DFT results

M05 predicts that monoclinic caesium uranyl chloride (Cs₂UO₂Cl₄) (C2/m) (biaxially strained by +1.5% in the (010) plane) has a computed minimum direct band gap of 5.033 eV.
GLLB-SC predicts that orthorhombic BaAg₂SiO₃Se (Cmm2) (biaxially strained by -1% in the (100) plane) has a computed minimum direct band gap of 1.348 eV.
r²SCAN gives C10H12P2O4 (P-1) (at 2 GPa) a computed minimum direct band gap of 3.650 eV.
HSE06 predicts that NaCuSe (Cmme) has a computed minimum direct band gap of 3.264 eV.
HSE06 gives monoclinic Ag₂SiS₃ (P2₁/c) (+1% [010] uniaxial strain) a computed minimum direct band gap of 2.736 eV.
HSE06 predicts that monoclinic ordered Sr₀.₇₅Ca₀.₂₅O₃ (C2) (sheared by +5.4% between the [010] and [001] axes) has a computed minimum direct band gap of 4.548 eV and a reciprocal of the direction-averaged inverse hole effective mass of 2.229 m₀.
r²SCAN gives monoclinic MgTe₂O₅ (C2/c) a computed minimum direct band gap of 3.550 eV.
GW (G₀W₀@r²SCAN) gives Sr2PbH8 (C2/m) (on the lattice of Sr2SnH8) a computed minimum direct band gap of 3.172 eV.
HSE06+D3 predicts that trigonal dibismuth tritelluride (Bi₂Te₃) (P3̄m1) (+2% (0001) biaxial strain, out-of-plane dimension fixed) has a computed minimum direct band gap of 1.064 eV, a ΔE vs. the undeformed cell of 6.640 meV/atom and a mean in-plane stress σ_∥ (positive = tensile) of 1.422 GPa. When unstrained Bi2Te3 (R-3m) is measured, the smallest direct gap is 0.18 eV.
HSE06 predicts that orthorhombic Mg₂PN₃ (Cmc2₁) (+1.5% [001] uniaxial strain, lateral dimensions fixed) has a computed minimum direct band gap of 5.818 eV, a median photon energy of the optical transitions of 10.88 eV, a ΔE vs. the undeformed cell of 1.493 meV/atom and an applied uniaxial stress (σ > 0 for tension) of 3.194 GPa.
HSE06 gives Hf2SSe3 (P3m1) (-3% biaxial strain in the (0001) plane) a computed minimum direct band gap of 1.865 eV. In experiments on unstrained Hf2SSe3 (alloy, P-3m1), the band gap is 1.35 eV (300 K, optical absorption edge).
HSE06+D3(BJ) predicts that rhombohedral zirconium disulphide (ZrS₂) (R3̄m) has a computed minimum direct band gap of 2.476 eV.